PbGeP2O8 (C2/c), Si(Ge) defect, substituted fraction x = 1/4
functional: DD-RSH-CAM
theoretical widest DOS gap near the Fermi level EF: 7.809 eV
theoretical energy gap between occupied and unoccupied states: 7.809 eV

Li4CuNBr2 (Immm)
functional: HSE06
theoretical widest DOS gap near the Fermi level EF: 2.465 eV
theoretical energy gap between occupied and unoccupied states: 2.465 eV

Cs3PoSe (P-6), Sb(Po) defect (site 2 of 2), substituted fraction x = 1/6
functional: r2SCAN
remark: doubtful: the run may have ended in a false, metastable or unconverged electronic or spin state
theoretical widest DOS gap near the Fermi level EF: 0.772 eV
theoretical energy gap between occupied and unoccupied states: 0.000 eV

InAlAsSb (P3m1), neutral Al vacancy, 36-atom cell
functional: HSE06
theoretical widest DOS gap near the Fermi level EF: 0.274 eV
theoretical energy gap between occupied and unoccupied states: 0.000 eV

Al6Ge5 (R-3c), Mg(Ge) defect (4-fold site), substituted fraction x = 1/20
functional: r2SCAN
theoretical widest DOS gap near the Fermi level EF: 0.294 eV
theoretical energy gap between occupied and unoccupied states: 0.000 eV

argyrodite Li6PO5Br
functional: HSE06
theoretical widest DOS gap near the Fermi level EF: 7.064 eV
theoretical energy gap between occupied and unoccupied states: 7.064 eV

Pd2P2O7 (C2/c), Ga(Pd) defect (site 2 of 2), substituted fraction x = 1/8
functional: HSE06
theoretical widest DOS gap near the Fermi level EF: 1.843 eV
theoretical energy gap between occupied and unoccupied states: 1.843 eV
net spin magnetic moment per cell: 1 Bohr magnetons
maximum site-projected spin moment: 0.802 Bohr magnetons

GaAlS3, Ga(Al) (q = 0) defect in a sheet, simulation box of 20 atoms
functional: LDA
theoretical widest DOS gap near the Fermi level EF: 2.209 eV
theoretical energy gap between occupied and unoccupied states: 2.209 eV

BeZn7Te8 (Amm2), Hg substituting for Zn (site 1 of 4), 1 in 14
functional: r2SCAN
theoretical widest DOS gap near the Fermi level EF: 1.710 eV
theoretical energy gap between occupied and unoccupied states: 1.710 eV

gamma-InSe (R3m), Au substituting for Se (site 2 of 2), 1 in 14
functional: HSE06+D3(BJ)
theoretical widest DOS gap near the Fermi level EF: 1.001 eV
theoretical energy gap between occupied and unoccupied states: 0.000 eV
measured: undoped InSe (γ, R3m): band gap = 1.25 eV (single crystal, 298 K, PL peak energy, exfoliated multilayer flake about 20 nm thick, photoluminescence)

scheelite LuPO4, Va(Lu) (q = 0) defect, simulation box of 24 atoms
functional: DD-RSH-CAM
theoretical widest DOS gap near the Fermi level EF: 6.229 eV
theoretical energy gap between occupied and unoccupied states: 2.625 eV
net spin magnetic moment per cell: 3 Bohr magnetons
maximum site-projected spin moment: 0.616 Bohr magnetons
measured: undoped LuPO4 (I41/amd): optical gap = 8.6 eV (host exciton creation energy)

Al3B2As5 (I-4m2)
functional: LDA
theoretical widest DOS gap near the Fermi level EF: 0.577 eV
theoretical energy gap between occupied and unoccupied states: 0.577 eV